First-principles data

According to PBE+D3, CsGeI3 (R3m) has a V/N of 43.5 Å³/atom. As measured, it has a volume of 42.79 Å³/atom (293 K, diffraction).
According to PET-MAD-S 1.6 (machine-learned potential), ordered Ta2.5Nb0.5VC4 (P2/m) (+1.5% [100] uniaxial strain) has a V/N of 10.7 Å³/atom.
According to rev-vdW-DF2, ScGe2SbTe5 (P3m1) has a V/N of 29.2 Å³/atom.
According to r²SCAN, W2MoCrC4 (Pmm2) (ordered Pmm2 structure with 22% unlike-atom pairs) has a V/N of 10.0 Å³/atom.